With DFT-PBE, we obtain for Ta3NbC4 (C2/m) a volume per atom of 11.2 Å³ per atom.

With DFT (r2SCAN), we obtain for 2H-SiC a longitudinal wave speed cL in a polycrystal of 12.43 km s⁻¹, a transverse sound velocity vt of the polycrystalline aggregate of 7.927 km s⁻¹ and a θD from the mean sound velocity of 1191 K. When SiC (phase not stated) is measured, the longitudinal speed of sound is 12.2 km/s (ceramic, average over several tests, plate impact tests), the transverse speed of sound is 7.2 km/s (ceramic, armour-grade tile, density 3.155 g/cm3, ultrasonic) and the Debye temperature is 1200 K (298 K).

With DFT-PBE, we obtain for Ca2TiMnO6 (P4/mmm) (remark: not the ground state) an a of 3.831 Å, a c-axis lattice parameter of 7.607 Å, a density of 4.150 g cm⁻³ and a mean nearest-neighbour distance of 2.044 Å.

Calculations on ScCu2InO4 (C2/m) (+1.5% uniaxial strain along [001]) with PBE+D2 (remark: doubtful) yield an orientationally averaged effective hole mass (harmonic average) of 3.642 m_0.

Calculations on Hg5Se2Te3 (R3m) (+2% biaxial strain in the (001) plane) with DFT-PBE yield a lowest ω_opt(Γ) (< 0 if imaginary) of 15.53 cm⁻¹.

Calculations on ZnSnO3 (R32) (-3.6% biaxial strain in the (0001) plane) with DFT-PBE yield an a of 5.154 Å, a c-axis lattice parameter of 14.88 Å, a density of 6.758 g cm⁻³, a mean nearest-neighbour distance of 2.025 Å, a shortest Zn–neighbor distance in the first coordination shell of 2.010 Å and a longest Zn–X distance (X = first-shell neighbor) of 2.010 Å.

With DFT-PBEsol, we obtain for MgZnPI (P3m1) (at 2 GPa) (remark: doubtful) a static εr of 12.5.

With DFT-PBEsol, we obtain for perovskite KZnF3 (Pm-3m) (-1.5% uniaxial strain along [001]) (remark: doubtful) an orientationally averaged effective hole mass (harmonic average) of 1.093 m_0 and a uniaxial stress (tension positive) of -1.831 GPa.

Calculations on Sn2ZrTiO6 (Amm2) with DFT-PBE yield a density of 5.539 g cm⁻³, a mean nearest-neighbour distance of 1.978 Å, an a of 7.891 Å, a cell length b of 5.849 Å, a c-axis lattice parameter of 6.138 Å and a ⟨d⟩ from the Sn site to its 5 NNs of 2.468 Å.

With HSE06@PBE, we obtain for LiInO2 (I41/amd) (+2% uniaxial strain along [001]) a calculated minimum direct band gap of 4.010 eV.

With r²SCAN+rVV10, we obtain for PbO (Cmce) (on the lattice of SnO) a calculated band-gap energy of 1.89 eV. Measurements on unstrained PbO (phase not stated) find a band gap of 2.8 eV.

With DFT (r2SCAN), we obtain for CoPt2NiSi2 (R-3m) an electronic density of states near the Fermi level (within about 0.2 eV) of 0.317 states/eV per atom, a DOS spin polarization near EF of -11.02 % and a maximum site-projected spin moment of 1.929 Bohr magnetons.

With hybrid DFT (HSE06), we obtain for cubic BaTiO3 (-1.6% biaxial strain in the (001) plane) a calculated minimum direct band gap of 3.181 eV. As measured, unstrained BaTiO3 (Pm-3m) has a band gap of 3.41 eV (thermal gap from high-temperature equilibrium conductivity (above 600 C), conductivity minimum vs PO2).

With DFT-PBEsol, we obtain for La2Cl3Br3 (P-6) a formation energy from the elements of -2.35 eV/atom.

Calculations on GeV3C3Sn (Pmm2) with DFT (r2SCAN) yield a formation energy from the elements of 0.38 eV/atom.

With DFT-PBEsol, we obtain for WAs (I41md) (remark: without LO-TO splitting) a highest phonon wavenumber at q = 0 (without LO–TO splitting) of 280 cm⁻¹.

Calculations on anti-NiAs-type NbN with PW91 yield a volume per atom of 10.7 Å³ per atom. Experiment gives it a volume of 10.55 Å³/atom (diffraction).

Calculations on PbCaF4 (R-3m) with PBE+D3(BJ) yield an orientationally averaged effective hole mass (harmonic average) of 5.259 m_0, a GH of 27.10 GPa, an aggregate Young's modulus Y (VRH) of 72.24 GPa, a C11 of 101.5 GPa and a C12 of 54.58 GPa.

Calculations on Ir3Pt (Cmmm) (+0.8% uniaxial strain along [100]) with DFT-PBE yield a longest Ir–X distance (X = first-shell neighbor) of 2.770 Å and an average strain perpendicular to the loading direction of -0.214 %.

Calculations on Zr2Nb6C3N5 (P3m1) (+3% biaxial strain in the (0001) plane) with DFT-PBE yield an a of 3.165 Å, a c-axis lattice parameter of 22.40 Å, a density of 7.230 g cm⁻³, a mean nearest-neighbour distance of 2.287 Å, a shortest Nb–neighbor distance in the first coordination shell of 2.264 Å and a longest Nb–X distance (X = first-shell neighbor) of 2.315 Å.

Calculations on CrFeCl3Br3 (R3) with DFT (LDA) yield a magnetic moment per atom of 0.25 μ_B/atom.

Calculations on SrMgB8 (Pmn21) with DFT-PBE yield a formation energy from the elements of -0.12 eV/atom.

With DFT-PBE, we obtain for hexagonal Fe3Sn (spins ferromagnetic) an a of 5.463 Å, a c-axis lattice parameter of 4.311 Å, a density of 8.531 g cm⁻³ and a mean nearest-neighbour distance of 2.536 Å. Experimentally, Fe3Sn (Ni3Sn type (D0_19), P63/mmc) has a = 5.458, c = 4.361 Å (X-ray diffraction).

With DFT (r2SCAN), we obtain for ZrTaNb4N6 (C2/m) a formation energy from the elements of -1.28 eV/atom.

With CHGNet 0.3.0 (machine-learned potential), we obtain for SrTiO3 (P63/mmc) a volume per atom of 12.7 Å³ per atom. Experimentally, SrTiO3 (Pm-3m) has a volume of 11.91 Å³/atom (diffraction).

With DFT-PBE, we obtain for LiCaHgAl (F-43m) a formation energy from the elements of -0.26 eV/atom.

Calculations on W3ReS4Se4 (P3m1) with GFN1-xTB (tight binding) (remark: doubtful: it relaxed to a cell whose proportions differ from the given one's by over 8%) yield an electronic density of states near the Fermi level (within about 0.4 eV) of 0.246 states/eV per atom.

With SCAN, we obtain for Pb3Ge5 (P3m1) (on the lattice of Sn3Ge5) a calculated band-gap energy of 0.00 eV.

Calculations on ZrS2 (Pca21) (-1.5% uniaxial strain along [100]) with DFT-PBEsol yield an a of 6.280 Å, a cell length b of 6.049 Å, a c-axis lattice parameter of 6.114 Å, a density of 4.442 g cm⁻³, a mean nearest-neighbour distance of 2.506 Å and a shortest Zr–neighbor distance in the first coordination shell of 2.455 Å. In experiments on unstrained ZrS2 (P-3m1), the density is 3.82 g/cm³ (pycnometry).

Calculations on In4AlAs5 (R3m) with DFT-PBEsol yield a volume per atom of 27.1 Å³ per atom.

Calculations on Sr2TiRuO6 (P4/mmm) (+3% biaxial strain in the (001) plane) with DFT-PBE yield an electronic density of states near the Fermi level (within about 0.2 eV) of 0.341 states/eV per atom, a strain-induced change in total energy of 21.81 meV atom⁻¹ and a direction-averaged in-plane stress σip (positive for tension) of 9.026 GPa.

With TPSS, we obtain for Cr4CN3 (Cmmm) an electronic density of states near the Fermi level (within about 0.2 eV) of 0.739 states/eV per atom, a DOS spin polarization near EF of 46.57 % and a maximum site-projected spin moment of 2.072 Bohr magnetons.